NaCeO2 (I41/amd): calculated and measured properties

Lattice constant a. Calculations give 4.777 Å with PBE. Experiment gives 4.779 Å (1.5 K, neutron powder diffraction).

Lattice constant c. Calculations give 11.12 Å with PBE. Measurements give 11.043 Å (1.5 K, neutron powder diffraction).